Calculated properties

formula  space group  case  observed  method  remark  result
Ti2AsS2  #12  -  -  HISS  -  DOS near EF (about ±0.4 eV) 0.474 states/eV per atom
Cd4ZnSeTe4  I-4m2  -  -  PBEsol+D3(BJ)  -  theoretical min. direct gap 0.682 eV
LiAg3  #221  -  -  PBEsol  -  formation energy -0.13 eV/atom
LaAuZnP2  #156  -  -  PET-OMat-S (machine-learned potential)  -  volume 21.1 Å^3/atom
Sn2TiS3Se3  P3m1  at 0.5 GPa  -  N12-SX  -  theoretical energy band gap 0.98 eV
K2AuBr3Cl  #38  -  -  HSEsol  doubtful: a missing or small moment may come from starting with too little spin, or none  theoretical energy band gap 0.00 eV
Cs2RbTlCl4  I4/mmm  -1% uniaxial strain along [001]  -  PBEsol+D3(BJ)  -  volume 35.4 Å^3/atom
K3BAs2  #15  -  -  HSE06  -  theoretical energy band gap 2.05 eV
YMg5  #191  -  -  PBEsol  -  volume 24.6 Å^3/atom
SnPb5SiO8  #44  -  -  PBEsol  doubtful: the cell and its end members may not have kept one structure  ΔH_mix relative to Sn6SiO8 (F-43m) and Pb6SiO8 (F-43m) -5.985 meV atom⁻¹
TiMo2N  #129  -  -  PET-OMAD-S (machine-learned potential)  -  lowest zone-center optical phonon frequency (negative if imaginary) 105.0 cm^-1
YNiAl2  #63  -  -  r2SCAN+rVV10  -  volume 17.6 Å^3/atom
Ga2Al2BN5  Imm2  -  -  r2SCAN  without LO-TO splitting  highest-frequency Γ mode without LO–TO splitting 971 cm^-1
Ga7NP3As3  R3m  -  -  PET-OMat-S+D3(BJ) (machine-learned potential)  -  formation energy -0.25 eV/atom
SrMgRh2N2  #123  -  -  r2SCAN  -  formation energy -0.32 eV/atom
In4N3P  #156  -  -  LDA  -  volume 17.3 Å^3/atom
B2ClBr5  #6  -  -  PET-MAD-S 1.6+D3(BJ) (machine-learned potential)  -  volume 29.3 Å^3/atom
FeIrSi8  Cmmm  -  -  HSE12s  -  theoretical energy band gap 0.00 eV
SrHfIrAl  #216  -  -  HSE03  -  volume 19.0 Å^3/atom
Hf3S4Te2  P-3m1  -  -  N12  -  theoretical energy band gap 0.00 eV
Si2Ge3  R-3m  -  -  HSE06  -  theoretical min. direct gap 1.270 eV
TiMnCoGe  #216  -  -  r2SCAN  without LO-TO splitting  highest-frequency Γ mode without LO–TO splitting 298 cm^-1
In3AlSbAs3  #25  pressure: 2 GPa  -  PBEsol  -  volume 27.4 Å^3/atom
Nb2Mn3Ge  #166  -  -  r2SCAN  without LO-TO splitting  highest-frequency Γ mode without LO–TO splitting 393 cm^-1
CsCl-type CsI  Pm-3m  at 0.5 GPa  CsI (Pm-3m) at ambient pressure: highest zone-centre phonon = 63.7 cm⁻¹ (give or take 1.7)  r2SCAN  without LO-TO splitting  highest-frequency Γ mode without LO–TO splitting 64 cm^-1
SrO2 (strontium peroxide)  #205  -  -  r2SCAN+D3(BJ)  -  low-frequency dielectric constant 12.4
K2ThBr6  #162  -  -  r2SCAN+D3(BJ)  doubtful  reciprocal of the direction-averaged inverse hole effective mass 2.435 m0
MgSeO4 (magnesium selenate)  #31  -  -  PET-OMAD-S (machine-learned potential)  without LO-TO splitting  highest-frequency Γ mode without LO–TO splitting 924 cm^-1
Ca2LaCu  #99  -  -  r2SCAN  -  DOS near EF (about ±0.2 eV) 1.192 states/eV per atom; average vF 2.356 10⁵ m/s; direction-averaged ωp 2.849 eV; in-plane Drude plasma frequency 2.692 eV; intraband plasma frequency ωp (E ∥ c) 3.138 eV; directionally averaged resistivity–mean free path product 18.17 10⁻¹⁶ Ω m²
Rb3AuI2  #139  -  -  MS1  -  volume 50.6 Å^3/atom
Sc2InAlN4  #6  -  -  PBEsol  doubtful  reciprocal of the direction-averaged inverse hole effective mass 0.995 m0
In2Ga4PBi5  #156  -  -  PBEsol  -  volume 31.5 Å^3/atom